Calculated properties

[GGA-PBE] PtNiSi2 (space group Pmn2_1, no. 31), (100) facet, slab thickness = 7.0 Å: work function = 4.82 eV
[PBE0@PBE] AlOF (space group Pmmn, no. 59), two-dimensional crystal, 2-layer-thick film: electron affinity = 1.49 eV
[MACE-MPA-0 (machine-learned potential)] AlInGaAs3 (space group Cc, no. 9): energy of formation = -0.35 eV per atom
[r²SCAN] HfTaC2 (space group P4/mmm, no. 123), neutral C vacancy (next to 4 Hf and 2 Ta), 32-atom supercell: mean outward shift of the defect site's first shell of neighbours = 0.080 Å, largest shift of a host atom = 0.142 Å
[LDA] delta-GaSe, two-dimensional crystal, 1-layer: computed smallest direct gap = 1.995 eV [measured: GaSe (P63mc): band gap = 2.3 eV (film, 3 layers, 77 K, scanning tunnelling spectroscopy)]
[PBE+D3(BJ)] GeP (space group C2/m): computed band gap = 0.30 eV [measured: band gap = 0.9 eV]
[GGA-PBE] zinc-blende InAs (space group F-43m), neutral F interstitial, 32-atom cell (remark: doubtful): net spin moment of the cell = 0.273 μB, largest spin moment on one atom = 0.011 μB
[r²SCAN] Ga3Al2AsSb4 (space group Imm2, no. 44): volume = 27.8 Å³ per atom
[WC] rock salt HfN (remark: doubtful: it includes the strain energy of another functional's geometry): energy of formation = -2.13 eV per atom [measured: formation enthalpy = -369.3 kJ/mol, or -1.914 eV/atom (298 K)]
[r²SCAN] L12 NiPt3, Zn-on-Pt substitution, x_Zn = 16.7% (remark: doubtful): net spin moment of the cell = 2.486 μB
[rVV10] ordered GeS0.5Te0.5 (space group P2_1/m, no. 11): density = 4.862 g/cm³, mean distance to the nearest neighbour = 2.585 Å, lattice constant a = 4.502 Å, lattice constant b = 4.031 Å, lattice constant c = 11.67 Å, β of the conventional cell = 100.4 °
[GGA-PBEsol] Li3InCo2O6 (space group C2/m, no. 12): bulk modulus = 128 GPa
[PET-MAD-S 1.6 (machine-learned potential)] RuNi2Si6 (space group Immm, no. 71), (001) facet, slab thickness = 5.8 Å: surface energy = 1.75 J/m²
[GGA-PBEsol] ordered Si0.5Ge2.5N4 (space group Pm, no. 6), B-on-Ge substitution (site 3 of 5), sublattice concentration 1/10: substitution energy = 0.34 eV
[HSE06@PBE] ZrGeTe4 (space group Cmc2_1, no. 36), (110) facet, slab thickness = 7.7 Å: electron affinity = 4.06 eV
[RPBE] W, (001)-oriented slab, around 8 angstroms thick, outermost tungsten swapped out for indium: density of states within about 0.2 eV of the Fermi level = 0.557 states/eV per atom